Calculated properties

[LAK] AlB2-type MnB2 (P6/mmm): site-resolved spin magnetic moment of Mn = 3.22 μB; vs experiment: ordered moment 2.6 μB (powder, for Mn, neutron diffraction)
[PBE+D3] Heusler Mn2VGa (Fm-3m): site-resolved spin magnetic moment of Mn = 1.33 μB, site-resolved spin magnetic moment of V = 0.69 μB; vs experiment: ordered moment -1.28 μB (for Mn, 295 K, neutron diffraction at room temperature), ordered moment 0.71 μB (for V, 295 K, neutron diffraction at room temperature)
[hybrid DFT (HSE06)] orthorhombic bixbyite Mn2O3: site-resolved spin magnetic moment of Mn = 3.37 μB; vs experiment: ordered moment 3.1 μB (for Mn, 2 K, neutron powder diffraction)
[optB88-vdW] trigonal SrMn2As2 (strontium manganese arsenide) (P-3m1, trigonal): site-resolved spin magnetic moment of Mn = 3.53 μB; vs experiment: ordered moment 3.6 μB (trigonal CaAl2Si2-type, for Mn, neutron diffraction)
[rev-vdW-DF2] iseite (Mn2Mo3O8): site-resolved spin magnetic moment of Mn = 3.87 μB, site-resolved spin magnetic moment of Mo = 0.01 μB; vs experiment: ordered moment 4.3 μB (for Mn, 4.2 K, neutron powder diffraction)
[LAK] MnB4 (P21/c): site-resolved spin magnetic moment of Mn = 0.88 μB
[r²SCAN+rVV10] tetragonal BaMn2P2 (barium manganese phosphide) (I4/mmm, tetragonal): site-resolved spin magnetic moment of Mn = 3.67 μB; vs experiment: ordered moment 4.2 μB (for Mn, give or take 0.1, at a low temperature)
[DFT (PBE)] Sm2Mn3Sb4S12 (C2/m) (remark: 4f moments left out): site-resolved spin magnetic moment of Mn = 4.09 μB
[r²SCAN+D3] tetragonal Na2MnGe2Se6 (I4/mcm, tetragonal) (remark: D3 may have made this false): site-resolved spin magnetic moment of Mn = 4.29 μB
[DFT (PBEsol)] rhombohedral Bi2MnTe4 (bismuth manganese telluride) (R-3m, rhombohedral): site-resolved spin magnetic moment of Mn = 4.15 μB; vs experiment: ordered moment 4.04 μB (for Mn, 10 K, neutron powder diffraction)
[HSE06+D3] tetragonal Mn2B (I4/mcm): site-resolved spin magnetic moment of Mn = 3.47 μB, site-resolved spin magnetic moment of B = 0.39 μB
[rVV10] rutile MnF2 (P42/mnm): site-resolved spin magnetic moment of Mn = 4.12 μB; vs experiment: ordered moment 5.12 μB (for Mn, neutron powder diffraction)
[vdW-DF-cx] trigonal MnI2 (manganese iodide) (P-3m1, trigonal): site-resolved spin magnetic moment of Mn = 4.39 μB; vs experiment: ordered moment 4.6 μB (hexagonal, for Mn, neutron diffraction)
[PBE0] tetragonal MnGeAs2 (I-42d, tetragonal): site-resolved spin magnetic moment of Mn = 4.32 μB
[OFR2] L21 Pd2MnSn: site-resolved spin magnetic moment of Mn = 3.99 μB; vs experiment: ordered moment 4.23 μB (for Mn, magnetic and neutron diffraction study)
[SCAN] crednerite (CuMnO2): site-resolved spin magnetic moment of Mn = 3.22 μB; vs experiment: ordered moment 3.03 μB (for Mn, roughly, at 4 K, by neutron diffraction, on a powder)
[revPBE] triclinic K2Mn(SO4)2·2H2O (P-1, triclinic) (remark: it relaxed far from the starting structure): site-resolved spin magnetic moment of Mn = 4.21 μB
[vdW-DF3-opt2] hübnerite (MnWO4): site-resolved spin magnetic moment of Mn = 3.87 μB; vs experiment: ordered moment 4.6 μB (for Mn, at a low temperature, by neutron powder diffraction, on a polycrystal)
[PBE+D3] Mn5Si3O12 (Ia-3d) (remark: D3 may have made this false): site-resolved spin magnetic moment of Mn = 4.27 μB
[vdW-DF3-opt2] monoclinic MnPS3 (C2/m, monoclinic): site-resolved spin magnetic moment of Mn = 4.11 μB; vs experiment: ordered moment 4.43 μB (for Mn, by neutron diffraction)
[B3LYP] tetragonal MnNi intermetallic (P4/mmm, tetragonal): site-resolved spin magnetic moment of Mn = 3.99 μB, site-resolved spin magnetic moment of Ni = 1.06 μB; vs experiment: MnNi (CuAu (L1_0) type, P4/mmm): ordered moment 4 μB (for Mn, 77 K, neutron diffraction)
[DFT (PBEsol)] FeB-type MnB: site-resolved spin magnetic moment of Mn = 1.69 μB
[vdW-DF2] cubic MnGa4 intermetallic (Im-3m, cubic): site-resolved spin magnetic moment of Mn = 1.39 μB; vs experiment: ordered moment 0.8 μB (cubic PtHg4 type, for Mn, 1.5 K, neutron powder diffraction)
[PBEsol with its own U and V] tetragonal MnGeP2 (I-42d, tetragonal), geometry: r2SCAN: site-resolved spin magnetic moment of Mn = 4.23 μB